Computed values

[HSE06] O2Sn (#164): calculated Eg^dir = 3.68 eV [measured: O2Sn (P42/mnm): band gap 3.6 eV (300 K, optical)]
[HSE06] cubic O3Sc2 (#206): calculated Eg^dir = 5.69 eV [measured: band gap 5.9 eV (single crystal)]
[HSE06] CuGaMgSe3 (#8): calculated Eg^dir = 1.39 eV, calculated energy gap including spin-orbit interaction = 1.37 eV
[HSE06] Ag2BInS4 (#82): calculated Eg^dir = 2.39 eV
[HSE06] Cs2Cu2TiSe4 (P42/mcm): calculated Eg^dir = 2.70 eV
[HSE06] InPF6 (R-3): calculated Eg^dir = 5.87 eV
[r2SCAN+rVV10] Ca2CdSe3 (#9): calculated Eg^dir = 2.78 eV
[HSE06] O4SnZr (#13): calculated Eg^dir = 5.42 eV, calculated energy gap including spin-orbit interaction = 5.25 eV
[HSE06] Ba2Cu2O3 (C2/m): calculated Eg^dir = 3.63 eV
[r2SCANh] ordered Ba0.5Sr0.5O (#166): calculated Eg^dir = 3.80 eV, calculated energy gap including spin-orbit interaction = 3.75 eV, crystal density = 5.60 g/cc, signed distance to the hull of all other phases (positive above) = 23 meV per atom
[r2SCAN+U] Cr2F5 (#15): calculated Eg^dir = 1.21 eV
[HSE06] paraelectric Bi2Nb2O9Pb: calculated Eg^dir = 3.39 eV, calculated energy gap including spin-orbit interaction = 2.38 eV [measured: Bi2Nb2O9Pb (Cmc21): band gap 2.88 eV]
[HSE06] LuAM (Al2Lu4O9): calculated Eg^dir = 5.79 eV
[HSE06] Mn3O6W (#148): calculated Eg^dir = 2.75 eV
[HSE06+D3] AgIn2AsTe2 (Cc): calculated Eg^dir = 0.76 eV, calculated energy gap including spin-orbit interaction = 0.57 eV, crystal density = 6.03 g/cc, signed distance to the hull of all other phases (positive above) = 37 meV per atom
[HSE06] O8SnSr6 (#225): calculated Eg^dir = 4.07 eV, calculated energy gap including spin-orbit interaction = 3.98 eV, crystal density = 4.95 g/cc, signed distance to the hull of all other phases (positive above) = 16 meV per atom
[r2SCAN] B4CrTm (#55), no spin (remark: 4f levels left out): calculated Eg^dir = 0.39 eV
[HSE06] ordered ZnTe0.25Se0.75 (#121): calculated Eg^dir = 2.17 eV, calculated energy gap including spin-orbit interaction = 1.98 eV, crystal density = 5.29 g/cc, signed distance to the hull of all other phases (positive above) = 15 meV per atom
[r2SCANh] N-phase NaNbO3: calculated Eg^dir = 4.19 eV, calculated energy gap including spin-orbit interaction = 4.16 eV, crystal density = 4.58 g/cc, signed distance to the hull of all other phases (positive above) = -51 meV per atom [measured: NaNbO3 (Pbcm): smallest direct gap 4.45 eV (295 K, spectroscopic ellipsometry), band gap 3.48 eV; NaNbO3 (orthorhombic, Pbcm): density 4.55 g/cm³]
[HSE06] RbScF4 (Cmcm): calculated Eg^dir = 8.58 eV
[HSE06] InMgNa4O12P3 (#161): calculated Eg^dir = 5.74 eV, calculated energy gap including spin-orbit interaction = 5.74 eV, crystal density = 3.37 g/cc, signed distance to the hull of all other phases (positive above) = 4 meV per atom
[HSE06] K2O8V3 (#100): calculated Eg^dir = 2.88 eV [measured: optical gap 0.5 eV (in the basal plane, ab-plane reflectance with Kramers-Kronig analysis)]
[HSE06] Ba2N3V (#64): calculated Eg^dir = 2.40 eV, calculated energy gap including spin-orbit interaction = 2.40 eV
[HSE06] Mg3CdTe4 (P-43m): calculated Eg^dir = 2.76 eV [measured: Mg3CdTe4 (alloy, F-43m): band gap 2.8 eV (film)]
[HSE06] NiCr2S4 (C2/m): calculated Eg^dir = 1.65 eV
[HSE06] orthorhombic GaO5ScSr2: calculated Eg^dir = 4.53 eV, crystal density = 4.82 g/cc, signed distance to the hull of all other phases (positive above) = -26 meV per atom
[HSE06] Al4CO4 (#36): calculated Eg^dir = 5.29 eV, crystal density = 2.74 g/cc, signed distance to the hull of all other phases (positive above) = -14 meV per atom
[HSE06] Cu2HgSSe3Si (#8): calculated Eg^dir = 1.08 eV
[r2SCANh] ordered Mg0.5Hg0.5SiAs2 (#82): calculated Eg^dir = 1.64 eV, calculated energy gap including spin-orbit interaction = 1.58 eV, crystal density = 5.13 g/cc, signed distance to the hull of all other phases (positive above) = 10 meV per atom
[HSE06] AsBa (#189): calculated Eg^dir = 1.11 eV
[HSE06] Ca3Ga3NbO14Si2 (#150): calculated Eg^dir = 5.51 eV, crystal density = 4.10 g/cc, signed distance to the hull of all other phases (positive above) = -2 meV per atom [measured: density 4.15 g/cm³ (langasite type, single crystal, 298 K)]
[HSE06] Cu2CdSiTeS3 (Cm): calculated Eg^dir = 1.84 eV, crystal density = 4.76 g/cc, signed distance to the hull of all other phases (positive above) = 47 meV per atom